Pb<sub>2</sub>BiTaO<sub>6</sub> in P4/mmm (6 GPa) was studied in PBE, where its volume per atom equals 14.9 Å^3/atom.
alpha-Co in P6<sub>3</sub>/mmc was studied in MEAM (force field), where its volume per atom equals 11.1 Å^3/atom. When it is measured, the volume is 11.07 Å³/atom (diffraction).
Within PBEsol, zinc-blende CdSe (4 GPa) is found to have a cell parameter a of 5.958 Å, a ρ of 6.011 g/cm³, a mean NN distance of 2.580 Å, a shortest Se–neighbor distance in the first coordination shell of 2.580 Å, a longest center-to-vertex distance in the Se coordination polyhedron of 2.580 Å and a volume change of -6.330 %. In the lab, CdSe (zincblende, F-43m) at ambient pressure shows a = 6.08 Å (300 K) and a density of 5.67 g/cm³.
rock-salt MgSe in Fm-3m was studied in PBEsol, where its ε(0) equals 17.5.
PbSnSeTe in R3m (biaxially strained by -1.2% in the (0001) plane) was studied in LDA, where its minimum optical phonon frequency ω<sub>min</sub> at the Γ point (imaginary modes negative) equals 44.17 cm^-1.
InGaAlP<sub>3</sub> in P3m1 was studied in PBE+SOC, where its calculated direct gap E<sub>g</sub>,dir equals 0.868 eV.
Within mBJ, CdBe<sub>4</sub>Se<sub>5</sub> in I-4m2 is found to have a m<sub>e</sub>* of 0.37 mₑ.
Mn3Ge in Pm-3m was studied in LDA (VWN), where its total magnetic moment per atom equals 1.27 μB/atom. In experiments on Mn3Ge (D0_22, I4/mmm), the saturation moment per atom is 0.23 μB (298 K, composition Mn3.4Ge).
Within PBE+D3(BJ), Al8Te2Se3S3 in P3m1 is found to have a heat of formation of -0.61 eV atom⁻¹.
Within PET-OMat-S (machine-learned potential), Zn<sub>3</sub>SeTe<sub>2</sub> in P3m1 is found to have a minimum optical phonon frequency ω<sub>min</sub> at the Γ point (imaginary modes negative) of 34.79 cm^-1.
PbSnO3 in Cmcm was studied in PBE+D3(BJ), where its volume per atom equals 14.2 Å^3/atom. In the lab, PbSnO3 (Fd-3m) shows a volume of 15.39 Å³/atom (diffraction).
TiO2-II in Pbcn was studied in PBE, where its volume per atom equals 10.5 Å^3/atom. Experiment gives TiO2 (P42/mnm) a volume of 10.41 Å³/atom (diffraction).
Pd<sub>2</sub>Si in Fm-3m was studied in MACE-MPA-0 (machine-learned potential), where its volume per atom equals 15.7 Å^3/atom. In experiments on Pd2Si (P-62m), the volume is 13.94 Å³/atom (diffraction).
Within TPSS, SnSi<sub>6</sub>Ge<sub>7</sub> in R3m is found to have a calculated energy band gap of 0.00 eV.
Ge<sub>2</sub>InSbTe<sub>5</sub> in Cm (with the lattice vectors of Ge<sub>2</sub>BiSbTe<sub>5</sub>) was studied in rev-vdW-DF2, where its average DOS within approximately ±0.2 eV of the Fermi level equals 0.177 states/eV per atom.
Mg<sub>4</sub>MnO<sub>5</sub> in R-3m was studied in PBE, where its volume per atom equals 9.9 Å^3/atom.